When BaBe2Sb2 in P-3m1 is calculated with DFT-HSE06, the computed Eg (direct) is 0.91 eV.

We ran r2SCAN+U on Li2FeO3 in Fdd2 and found that its magnetic moment per atom is 0.00 Bohr magnetons per atom.

We ran r2SCAN+rVV10 on KBF4 in P-3m1 and found that its computed electronic band gap is 8.83 eV.

We ran DFT-HSE06 on KYW2O8 in P4/nnc and found that its computed Eg (direct) is 5.91 eV, its density is 5.82 g/cm^3 and its formation energy ΔEcp relative to the most competing phases is 28 meV atom⁻¹. Experimentally, KYW2O8 (C2/c) has a band gap of 4.3 eV (single crystal). Experimentally, KYW2O8 (wolframite type) has a density of 6.56 g/cm³.

We ran DFT-HSE06 on Ca2SiS4 in Fd-3m and found that its computed Eg (direct) is 1.74 eV.

When ThMgSn in I4/mmm is calculated with DFT-r2SCAN, the density is 7.63 g/cm^3, the formation energy ΔEcp relative to the most competing phases is -77 meV atom⁻¹, the crystal binding energy relative to isolated atoms is 4.17 eV per atom and the total DOS at the Fermi energy is 0.37 per eV per atom.

We ran DFT-r2SCAN on NaAg2F3 in R-3m and found that its r2SCAN-calculated ε_inf is 3.25.

We ran r2SCAN+D4 on SbCNCl6 in Cmc21 and found that its magnetic moment per atom is 0.00 Bohr magnetons per atom.

When Zr2Br3Cl3 in P-62m is calculated with DFT-HSE06, the computed Eg (direct) is 0.15 eV.

We ran HSEsol on LiNbI2Br4 in P1 and found that its volume per atom is 32.1 Å^3/atom.

When LiNbO3-type FeScO3 is calculated with r2SCAN+U, the magnetic moment per atom is 0.00 Bohr magnetons per atom.

When Sr2MnMoO6 in P21/c is calculated with r2SCAN+U, the volume per atom is 12.8 Å^3/atom. As measured, Sr2MnMoO6 (P21/c) has a volume of 12.81 Å³/atom (diffraction).

When Li8MgGe in P-4m2 is calculated with DFT-PBE, the density is 1.38 g/cm^3, the formation energy ΔEcp relative to the most competing phases is 27 meV atom⁻¹, the crystal binding energy relative to isolated atoms is 1.95 eV per atom and the total DOS at the Fermi energy is 0.35 per eV per atom.

We ran DFT-PBE on monoclinic La2CoMnO6 and found that its density is 6.78 g/cm^3, its formation energy ΔEcp relative to the most competing phases is -7 meV atom⁻¹ and its crystal binding energy relative to isolated atoms is 6.06 eV per atom.

We ran r2SCAN+rVV10 on LiFeP in P4/nmm and found that its ΔEf is -0.59 eV per atom.

We ran HSEsol on Cs2BeAs2 in C2/c and found that its volume per atom is 31.6 Å^3/atom.

When Sr3Co3O8 in P-3 is calculated with DFT-r2SCAN, the largest local moment is 2.80 Bohr magnetons, the spontaneous magnetization is 0.44 T and the E(lowest non-FM order) − E(FM) is -31 meV per magnetic atom.

We ran RPBE against the same mixture on YAlB4 in Cmmm (compare: mixture) and found that its ΔE_RPBE vs. competing-phase mixture is 13 meV atom⁻¹.

When Ti3B2N2 in R-3m is calculated with DFT-PBE, the modulus of rigidity is 212.5 GPa and the elastic modulus (E) is 503 GPa.

We ran DFT-r2SCAN on Sr2Fe4O7N in Cc and found that its magnetic moment per atom is 0.00 Bohr magnetons per atom.

When GdBeGe in P-6m2 is calculated with DFT-r2SCAN, the computed electronic band gap is 0.00 eV.

When Bi2CdSe4 in C2/m is calculated with evGW0, the computed electronic band gap is 1.64 eV.

When LaMgIn in P63/mmc (without spin polarization) is calculated with DFT-r2SCAN, the ΔEf is -0.47 eV per atom.

When CrHfTaO6 in P42nm is calculated with DFT-PBE, the magnetic moment per atom is 0.00 Bohr magnetons per atom.